Calculated properties

orthorhombic MnO₈Sb₂Sn (No. 65) by hybrid DFT (HSE06) (remark: not the ground state) => near-Fermi-level density of states (DOS, window half-width ≈ 0.4 eV) 0.074 states/eV per atom, degree of spin polarisation around EF 98.43 %, largest local magnetic moment (spin contribution) 4.365 μB
rock-salt SeSn (No. 225) by DFT (r2SCAN) => longitudinal wave speed cL in a polycrystal 3.985 km/s, transverse acoustic velocity vT in polycrystalline form 2.306 km/s, θD from elastic constants 253.0 K [experimental value: SeSn (Pnma): longitudinal speed of sound = 2730 m/s (ultrasonic pulse echo), transverse speed of sound = 1250 m/s, or 1.25 km/s (ultrasonic pulse echo); SeSn (orthorhombic, Pnma): Debye temperature = 210 K (80 K)]
BiSbSnZn, (112̄0)-oriented film, ~9 Å thick, indexed on the ordered crystal's axes by BEEF-vdW => near-Fermi-level density of states (DOS, window half-width ≈ 0.2 eV) 0.143 states/eV per atom
Zr4SnPN2 (P-6m2), (11-20) surface, 5.0 Å film by HSE12s (remark: doubtful: it includes the strain energy of another functional's geometry) => γ_surf 1.7 J/m2
tetragonal intermetallic Rh₃Al (1 0 0) (No. 139), 3.8 Å thick by DFT (r2SCAN) => work function 4.9 eV
RbZn2BO3Cl2 (R32), Ge substituting for B, 1 in 4 by r²SCANh (remark: doubtful) => calculated widest band gap in the vicinity of the Fermi level 2.241 eV [experimental value: undoped RbZn2BO3Cl2 (R32): optical gap = 6.25 eV (UV absorption edge)]
hexagonal CaNi₃Si₂ (calcium nickel silicide) (No. 191), Sr(Ca) defect, substituted fraction x = 1/6 by DFT (r2SCAN) => unit cell dimension a 5.213 Å, c 3.556 Å, mean distance between the dopant and its 18 nearest neighbours 3.150 Å, per-atom volume change ΔV/V0 1.135 %
RbLiTeCl6 (P312), neutral Cl vacancy, 27-atom cell by DFT (r2SCAN) => total magnetization of the cell 1 μB, largest local magnetic moment (spin contribution) 0.377 μB
orthorhombic intermetallic TiNb₂WAl₁₂ (No. 35), Vac(Nb)× defect (site 2 of 2), 48-atom supercell, elemental reference states by hybrid DFT (HSE06) (remark: doubtful: it includes the strain energy of another functional's geometry) => energy of formation 2.9 eV
Ca2La2Ru (P2/m), Ni substituting for Ru, 1 in 6 by DFT (r2SCAN) => near-Fermi-level density of states (DOS, window half-width ≈ 0.4 eV) 0.933 states/eV per atom
monoclinic BaCaN₄ (barium calcium nitride) (No. 5) by r²SCAN+SOC => near-Fermi-level density of states (DOS, window half-width ≈ 0.4 eV) 0.470 states/eV per atom
rhombohedral AgCl (silver chloride) (No. 160), S(Cl) defect (site 2 of 4), substituted fraction x = 1/16 by N12 (remark: doubtful: the moment doesn't fit the electron count, so bands are partly filled on this k-mesh) => total magnetization of the cell 0.778 μB, largest local magnetic moment (spin contribution) 0.199 μB
tetragonal Ti₂TaGe (titanium tantalum germanide) (No. 123) by DFT (r2SCAN) => near-Fermi-level density of states (DOS, window half-width ≈ 0.2 eV) 0.748 states/eV per atom, mean Fermi speed 3.021 10⁵ m/s
tetragonal intermetallic MoSn₅ (No. 140), Mo(Sn)× defect (9-fold site), 24-atom supercell by HISS => near-Fermi-level density of states (DOS, window half-width ≈ 0.4 eV) 0.331 states/eV per atom
monoclinic As₃Ga₆NP₂ (No. 5), Ga(As)× defect (site 1 of 3), 36-atom supercell by DFT-PBEsol => mean outward relaxation of the nearest neighbours around the defect 0.006 Å, largest atomic shift in the host crystal 0.155 Å
tetragonal intermetallic Ir₅Rh₄ (No. 139) by PET-MAD-S 1.6 (machine-learned potential) => minimum optical phonon frequency ω_min at the Γ point (imaginary modes negative) 106.6 cm-1